First-principles data

At the r2SCAN+D4 level, Mg₂C (space group Fm3̄m) (+1.5% biaxial strain in the (001) plane) shows a static relative permittivity of 16.0. At the optB86b-vdW level, Ca3Ag2Ga (space group P4/mmm) shows an E_form of -0.39 eV/atom. At the DFT-HSE06 level, LuTi2InC (space group P4/mmm) (remark: without LO-TO splitting) shows a highest phonon wavenumber at q = 0 (without LO–TO splitting) of 619 cm-1. According to PET-MAD-S 1.6 (machine-learned potential), rhombohedral perovskite LaAlO₃ has a volume of 10.8 Å3/atom. Experiment gives it a volume of 11.05 Å³/atom (diffraction).